Computed values

Calculations on monoclinic TiVTe₄ (space group P2/m, no. 10) with rVV10 yield a mean density of states in a window of roughly ±0.2 eV centred on E_F of 0.596 states/eV per atom, a degree of spin polarisation around E_F of 54.37 % and a maximum site-projected spin moment of 1.394 Bohr magnetons.
Calculations on the trigonal YScInN₃ (112̄0) surface (space group P3m1, no. 156) (6.7 Å film) with HSE06 hybrid DFT yield a computed direct band gap of 1.798 eV.
Calculations on the rhombohedral ZnHgSeTe (112̄0) surface (space group R3m, no. 160) (8.8 Å film) with HSE06 hybrid DFT yield an electron affinity of 4.02 eV.
With HSE06@PBE, we obtain for a thin (100)-oriented layer of Y₂O₃ (about 11 Å thick) a VBM depth below vacuum of 6.39 eV.
Calculations on rhombohedral ScInO₃ (space group R3̄, no. 148) with MACE-MPA-0 (machine-learned potential) (remark: without LO-TO splitting) yield a highest Γ-point phonon frequency of 594 cm⁻¹.
Calculations on ScAuGe (space group F-43m) with DFT (PBEsol) yield a volume per atom of 19.8 A^3/atom. As measured, ScAuGe (P63mc) has a volume of 18.34 Å³/atom (diffraction).
Calculations on monoclinic In₂AlGaN₄ (space group Pm, no. 6) with HSE06@PBE yield a computed bandgap energy of 1.68 eV.
Calculations on Nb_Mo⁰ (site 1 of 2) in triclinic NbWMo₂S₈ (space group P1, no. 1) (24-atom cell) with PBE+D3(BJ) (remark: doubtful) yield a mean density of states in a window of roughly ±0.4 eV centred on E_F of 0.303 states/eV per atom.
Calculations on the orthorhombic NbPdSi (001) surface (space group Pnma, no. 62) (15.0 Å film) with PET-OMAD-S (machine-learned potential) yield a surface energy per unit area of 2.34 J/m2.
Calculations on spinel ZnIn₂O₄ with DFT-LDA yield a volume per atom of 12.5 A^3/atom.
Calculations on the tetragonal PtNi₃Al₄ (110) surface (space group P4/mmm, no. 123) (6.1 Å film) with DFT (PBEsol) yield a surface energy per unit area of 1.64 J/m2.
Calculations on the tetragonal CaMnSi (100) surface (space group P4/nmm, no. 129) (7.9 Å film) with DFT (PBE) yield a surface energy per unit area of 1.16 J/m2.
With DFT (PBEsol), we obtain for the orthorhombic Y₂Ni₂Al (100) surface (space group Immm, no. 71) (8.3 Å film) a surface energy per unit area of 1.54 J/m2.
With r²SCAN+SOC, we obtain for the hexagonal AgCuAl₂ (112̄0) surface (space group P6̄m2, no. 187) (4.3 Å film) a work function Φ of 4.40 eV.
With rSCAN, we obtain for a sheet of TaS2 (space group R-3m) (3 layers) (remark: doubtful: it includes the strain energy of another functional's geometry) an energy of cleavage of 0.01 J/m2.
With DFT-LDA, we obtain for tetragonal CaGaN (space group P4/nmm, no. 129) a mean density of states in a window of roughly ±0.4 eV centred on E_F of 0.164 states/eV per atom.
Calculations on orthorhombic Fe₅PtNi₄ (space group Pmmm, no. 47) with DFT (PBE) yield a unit-cell parameter a of 2.581 angstrom, a b-axis lattice constant of 3.603 angstrom and a c-axis lattice parameter of 12.82 angstrom.
Calculations on hexagonal TiNbN₂ (space group P6̄m2, no. 187) with DFT (PBEsol) (remark: without LO-TO splitting) yield a highest Γ-point phonon frequency of 637 cm⁻¹.
Calculations on a neutral Pt-on-Zr antisite in ZrPtSi2 (space group Pmn21) (32-atom cell, from the pure elements) with DFT (PBE) (remark: doubtful: it includes the strain energy of another functional's geometry) yield an energy of formation of 2.18 eV.
Calculations on the fcc Pd (110) surface (9.6 Å film) with LDA (VWN) (remark: doubtful: it includes the strain energy of another functional's geometry) yield a surface energy per unit area of 2.24 J/m2. Measurements on Pd (fcc, Fm-3m) find a mean surface energy of 2.1 J/m².
Calculations on the trigonal Ta₂NbCo₉ (0001) surface (space group P3̄m1, no. 164) (6.3 Å film) with DFT (PBE) yield a work function Φ of 4.93 eV.
With DFT (PBE), we obtain for orthorhombic Ga₃P₂Sb (space group Imm2, no. 44) a computed bandgap energy of 0.42 eV. In experiments on Ga3P2Sb (alloy, F-43m), the band gap is 1.65 eV (film).
With DFT (PBEsol), we obtain for the (11-20) surface of Cd2SeTe (space group P3m1) (4.5 Å film) an electron affinity of 3.61 eV.
Calculations on Bi_Sn (site 2 of 2) in monoclinic Sn₃GeO₈ (space group P2/m, no. 10) (1 in 6) with DFT (PBEsol) yield a unit-cell parameter a of 4.704 angstrom, a b-axis lattice constant of 3.187 angstrom, a c-axis lattice parameter of 9.507 angstrom, an average distance from the dopant site to its 6 nearest neighbors of 2.178 angstrom and an atomic volume change ΔΩ/Ω_0 of 3.277 %.
With HSE06 hybrid DFT, we obtain for an ultrathin sheet of BiSbI₂Br₄ (remark: doubtful: it includes the strain energy of another functional's geometry) a mixing enthalpy ΔH_mix with respect to BiSbI₆ and BiSbBr₆ in the same 2D structure of 1.151 meV per atom.
Calculations on a thin (101̄0)-oriented layer of WMoGe₂ (about 8 Å thick, with Si for the outermost Ge) with DFT (PBEsol) yield a work function Φ of 4.58 eV.
Calculations on tetragonal ScGaN₂ (space group P4/mmm, no. 123) with DFT (PBE) (remark: doubtful) yield a mean density of states in a window of roughly ±0.4 eV centred on E_F of 0.038 states/eV per atom.
Calculations on WN (space group P63mc) with DFT (PBEsol) yield a unit-cell parameter a of 2.887 angstrom, a c-axis lattice parameter of 6.399 angstrom, a calculated density of 14.22 g/cm³, an average distance from each atom to its closest neighbor of 1.986 angstrom and a shortest interatomic distance d_min of 1.986 angstrom. When WN (hexagonal, P-6m2) is measured, the density is 15940 kg/m³.
Calculations on the (010) surface of Mg3ZnO4 (space group C2/m) (6.0 Å film) with DFT (PBEsol) yield a surface energy per unit area of 2.04 J/m2.
With MACE-MPA-0 (machine-learned potential), we obtain for Va_Te⁰ in tetragonal FeTe (32-atom cell, Te-rich) (remark: doubtful: it includes the strain energy of another functional's geometry) an energy of formation of 1.73 eV.
With PET-OMat-S (machine-learned potential), we obtain for the tetragonal Mn₂ZnAl (110) surface (space group P4/mmm, no. 123) (5.8 Å film) a surface energy per unit area of 1.67 J/m2.
Calculations on Sb_Ti (site 2 of 2) in monoclinic TiSiO₄ (space group P2, no. 3) (1 in 6) with vdW-DF2 (remark: doubtful: it includes the strain energy of another functional's geometry) yield a substitutional energy of 7.99 eV.